DFT results

formula; symmetry; case; functional; remark; result; measured
FeTiSr2O6; Fm-3m; uniaxial ε_[110] = +3%, ε_⊥ = 0; r2SCAN meta-GGA; -; stress along the uniaxial loading direction (positive for tension) 3.984 GPa; -
AuGaSe2; P3m1; at 3 GPa; DFT-LDA; -; theoretical band gap 0.00 eV; -
Co2Ir; P3m1; -1% [1-100] uniaxial strain; DFT (PBE); -; "unit-cell parameter a 2.626 angstrom; c 12.31 angstrom; mass per unit volume 13.91 g/cm3; mean nearest-neighbour distance 2.526 angstrom; minimum distance from Co to its nearest neighbors 2.458 angstrom; maximum distance from Co to its first-shell neighbors 2.653 angstrom"; -
NaNbO3; R3c; -; DFT (PBE); -; "mass per unit volume 4.404 g/cm3; mean nearest-neighbour distance 2.002 angstrom; unit-cell parameter a 5.546 angstrom; c 13.92 angstrom; average Na-site bond length (6 nearest neighbors) 2.497 angstrom"; "a = 5.486, c = 13.73 Å (84 K, diffraction); NaNbO3 (lueshite, Pbcm): density 4.44 g/cm³"
BiSbTe3; P21/m; ε_biax = -1% in the (001) plane; DFT-LDA; -; volume per atom 32.1 Å³/atom; -
As2OTe2; P4/nmm; -; SCAN; doubtful; mean density of states in a window of roughly ±0.2 eV centred on E_F 0.134 states/eV per atom; -
VHfS4; P-4m2; -; DFT (PBE); -; net magnetization 0.17 Bohr magnetons per atom; -
WZrGe2; Immm; -; DFT (PBE); -; "mass per unit volume 9.908 g/cm3; mean nearest-neighbour distance 2.647 angstrom; unit-cell parameter a 3.566 angstrom; lattice constant b 4.951 angstrom; c 7.981 angstrom; average W-site bond length (4 nearest neighbors) 2.618 angstrom"; -
Hg4S3Se; P3m1; -; SevenNet-l3i5 (machine-learned potential); -; lowest zone-center optical phonon frequency (negative if imaginary) 19.95 cm⁻¹; -
Hf2PbSrO6; Pmm2; ε_biax = -1.5% in the (001) plane; DFT (PBE); -; volume per atom 14.2 Å³/atom; -
FeCoLa2O6; P4/mmm; -; vdW-DF-cx; -; net magnetization 0.46 Bohr magnetons per atom; -
CuCrSeTe; P3m1; +0.8% [0001] uniaxial strain; DFT (PBEsol); -; "mean density of states in a window of roughly ±0.2 eV centred on E_F 0.272 states/eV per atom; average Fermi velocity 3.292 10⁵ m/s; spin polarisation in the vicinity of the Fermi level 67.93 %; maximum atom-resolved spin moment 2.927 μ_B; E(ε) − E(0) 0.177 meV atom⁻¹"; -
CoSe; Fm-3m; at 3 GPa; DFT (PBE); -; volume per atom 14.6 Å³/atom; CoSe (P63/mmc) at ambient pressure: volume 15.12 Å³/atom (diffraction)
LaH2F; P4/mmm; -; DFT (PBE); -; formation energy per atom -1.53 eV per atom; -
Cd2BaP2; P-3m1; ε_biax = -0.8% in the (0001) plane; DFT (PBE); -; lowest zone-center optical phonon frequency (negative if imaginary) 67.91 cm⁻¹; -
Al3W; I4/mmm; -; EAM (force field); -; lowest zone-center optical phonon frequency (negative if imaginary) 133.8 cm⁻¹; -